First-principles data

Sb2S3 (P2_1/c, #14)
functional: r²SCAN+rVV10
net moment: 0.00 μB per atom

BeHgSn2As4 (I-42m, #121)
functional: r²SCAN+rVV10
net moment: 0.00 μB per atom

Ti3Co3Ga (Cmcm, #63)
functional: DFT (r2SCAN)
net moment: 0.00 μB per atom

MnFe4SiB2 (I4/mcm, #140)
functional: DFT (r2SCAN)
net moment: 1.38 μB per atom
measured: MnFe4SiB2 (alloy, tetragonal Cr5B3 type, I4/mcm): saturation moment per atom 1.065 μB (5 K, SQUID magnetometry)